With PET-OMat-S (machine-learned potential), we obtain for GaP a mean atomic volume of 20.9 Å³/atom. Experiment gives it a volume of 20.24 Å³/atom (diffraction). With r2SCAN, we obtain for TaSbO5 (Cmcm) a mean atomic volume of 18.2 Å³/atom. With PET-OMAD-S (machine-learned potential), we obtain for Zn2SSe (Cm) a mean atomic volume of 20.8 Å³/atom. With PBEsol+D3(BJ), we obtain for 4H-SiC (P63mc) (at 10 GPa) a mean atomic volume of 9.8 Å³/atom. Experiment gives SiC (24-layer polytype, R3m) at ambient pressure a volume of 10.37 Å³/atom (diffraction).